At the r2SCAN meta-GGA level, Ga2Al2N3P (space group P3m1) (+0.8% uniaxial strain along [1-100]) shows a volume per atom of 12.9 Å^3/atom.
At the WC level, PdPt3Zn4 (space group P4/mmm) shows a volume per atom of 13.9 Å^3/atom.
At the r2SCAN meta-GGA level, Ta2GeSi3 (space group P4/nmm) shows a volume per atom of 14.9 Å^3/atom.
At the PET-MAD-S 1.6 (machine-learned potential) level, Pt (space group Fm-3m) (+3% uniaxial strain along [111]) shows a volume per atom of 15.5 Å^3/atom. In the lab, unstrained Pt (Fm-3m) shows a volume of 15.08 Å³/atom (diffraction).
At the r2SCAN meta-GGA level, orthorhombic Ca1 O1 P1 Sc1 (space group Pmma, orthorhombic) shows a volume per atom of 19.7 Å^3/atom.
At the B1WC level, tetragonal Bi1 Mg1 Rb1 (space group P4/nmm, tetragonal) shows a volume per atom of 34.9 Å^3/atom.
At the TM level, rhombohedral Al4 Cu1 O8 Sc1 (space group R3m, rhombohedral) shows a volume per atom of 9.8 Å^3/atom.
According to WC, monoclinic Al2 As2 Cs2 S1 (space group C2/m, monoclinic) (under an applied pressure of 2 GPa) has a volume per atom of 27.1 Å^3/atom.
At the PET-MAD-S 1.6 (machine-learned potential) level, TlCdRhBr6 (space group P312) shows a volume per atom of 33.1 Å^3/atom.
According to r2SCAN meta-GGA, orthorhombic Al1 Ge1 Sr1 Zn2 (space group Fmm2, orthorhombic) has a volume per atom of 20.3 Å^3/atom.
According to GGA-PBEsol, Li2O (space group Fm-3m) has a volume per atom of 8.0 Å^3/atom. When it is measured, the volume is 8.23 Å³/atom (diffraction).
At the GGA-PBEsol level, tetragonal Mn1 Te1 (space group I-4m2, tetragonal) shows a volume per atom of 28.7 Å^3/atom. As measured, Mn1 Te1 (P63/mmc) has a volume of 24.89 Å³/atom (diffraction).
At the rMS-RPBEl level, W2Ti2CuAl3 (space group P4mm) shows a volume per atom of 15.2 Å^3/atom.
According to PET-MAD-S 1.6 (machine-learned potential), cubic Cu3 Si1 (space group Pm-3m, cubic) has a volume per atom of 11.7 Å^3/atom.
According to GGA-PBEsol, monoclinic BaBiO3 (space group C2/m, monoclinic) ((001)-plane biaxial strain: -1%) has a volume per atom of 16.2 Å^3/atom. When unstrained BaBiO3 (C2/m) is measured, the volume is 16.35 Å³/atom (diffraction).
At the optB86b-vdW level, orthorhombic Hg1 Se1 Sn1 Te1 (space group Pmc2_1, orthorhombic) shows a volume per atom of 28.2 Å^3/atom.
According to GGA-PBEsol, monoclinic Ba2 Nb2 O7 (space group C2/m, monoclinic) (uniaxial [010] strain of +1.5%) has a volume per atom of 20.1 Å^3/atom.
According to HSE06 hybrid DFT, cubic Cr7 V1 (space group Pm-3, cubic) has a volume per atom of 11.5 Å^3/atom.
At the r2SCAN meta-GGA level, BaAu2In (space group R-3m) shows a volume per atom of 27.8 Å^3/atom.
At the r²SCAN+SOC level, orthorhombic Al1 Nb1 Ru1 (space group Cmcm, orthorhombic) shows a volume per atom of 15.8 Å^3/atom.
At the r²SCAN+D3(BJ)-ATM level, SrCa3TeS3 (space group Amm2) shows a volume per atom of 26.2 Å^3/atom.
At the MS-B86bl level, hexagonal In1 Mg1 N2 V4 (space group P-6m2, hexagonal) shows a volume per atom of 13.1 Å^3/atom.
At the r2SCAN meta-GGA level, rhombohedral Ba4 Cl1 F1 N2 (space group R-3m, rhombohedral) shows a volume per atom of 25.3 Å^3/atom.
According to DFT-LDA, Al3BN2P2 (space group P-4m2) (+0.8% biaxial strain in the (001) plane) has a volume per atom of 12.6 Å^3/atom.